With r²SCAN0, we obtain for ZrTiSi2O8 [P1, triclinic] a computed smallest direct gap of 7.059 eV.
Calculations on ZrSe2 (zirconium diselenide) [P42/nmc, tetragonal] with HSE06@PBE yield a computed band gap of 1.2 eV. Experimentally, ZrSe2 (P-3m1) has a band gap of 1.12 eV (single crystal, optical absorption).
With PBE, we obtain for Ti3Mo3C4Si2 [P-3m1, trigonal] a volume of 12 Å³/atom.
With MACE-MPA-0 (machine-learned potential), we obtain for HgCdTe2 [P63mc] (on the lattice of HgZnTe2) a lowest optical phonon at the zone centre (negative if imaginary) of 14.32 cm⁻¹.
With SevenNet-0+D3(BJ) (machine-learned potential), we obtain for orthorhombic silver(I) sulfate an energy of formation of -0.9 eV/atom. In experiments on it, the formation enthalpy is -715 kJ/mol (orthorhombic, 298 K).
Calculations on CdZn5O6 [Cm] (+2% uniaxial strain along [100]) with PBE yield a volume of 13 Å³/atom.
With PBEsol, we obtain for Sr2InTaO6 [Fm-3m, cubic] an energy of formation of -2.7 eV/atom.
Calculations on cubic LN with mBJ (remark: doubtful) yield a hole mass (harmonic mean over directions) of 1.843 m_e.
Calculations on SiSn [Pm] with PBE yield a lattice constant a of 7.436 Å, a lattice constant b of 4.262 Å, a lattice constant c of 7.466 Å, a density of 4.383 g/cm³, a mean distance to the nearest neighbour of 2.530 Å and a β of the conventional cell of 109.9 °.
Calculations on NbCrN2 [P3m1, trigonal] (in the unit cell of NbVN2) with PBE yield a net moment of 0.4 μB/atom.
Calculations on Rb2TaNbO6 [Pmm2] with PBEsol yield a density of 5.619 g/cm³, a mean distance to the nearest neighbour of 2.081 Å, a lattice constant a of 3.830 Å, a lattice constant b of 7.658 Å, a lattice constant c of 5.450 Å and a mean distance from the Rb site to its 12 nearest neighbours of 3.189 Å.
With PBE0@PBE, we obtain for NaLaZr2O6 [Fm-3m, cubic] a computed smallest direct gap of 5.369 eV.
Calculations on In2Al5PAs6 [Cm] with PET-OMAD-S+D3(BJ) (machine-learned potential) yield an energy of formation of -0.3 eV/atom.
Calculations on WV2MoO10 [P-4, tetragonal] with mBJ yield a net moment of 0.1 μB/atom.
With PBEsol, we obtain for Ta2Nb3VN6 [P3m1, trigonal] a volume of 10 Å³/atom.
With LDA, we obtain for LiPbSn [P63/mmc, hexagonal] a computed band gap of 0.0 eV.
With PBEsol, we obtain for Ti2NBr [P-6m2, hexagonal] an energy of formation of -1.0 eV/atom.
With SevenNet-0+D3(BJ) (machine-learned potential), we obtain for AsSb3Se3Te3 [R3m, rhombohedral] (remark: without LO-TO splitting) a top optical phonon of 193 cm-1.
Calculations on galena (lead sulphide) with PBE yield a hole mass (harmonic mean over directions) of 0.138 m_e. Experiment gives it a hole mass of 0.1 m_e (halite, density-of-states).
With MACE-MPA-0 (machine-learned potential), we obtain for Ni3Ag [Cmmm, orthorhombic] a volume of 13 Å³/atom.
With PET-OMAD-S (machine-learned potential), we obtain for Zr3Nb3CN5 [Cm, monoclinic] (remark: without LO-TO splitting) a top optical phonon of 695 cm-1.
Calculations on Pb2TiSnO6 [Fm-3m, cubic] with PBE yield a computed smallest direct gap of 2.620 eV.
Calculations on WMoSe4 [P-6m2] with LDA yield a computed smallest direct gap of 1.387 eV. Experimentally, WMoSe4 (alloy, P63/mmc) has a smallest direct gap of 1.56 eV (optical absorption at room temperature).
With PBEsol, we obtain for La2BAlO6 [P4/mmm, tetragonal] a volume of 10 Å³/atom.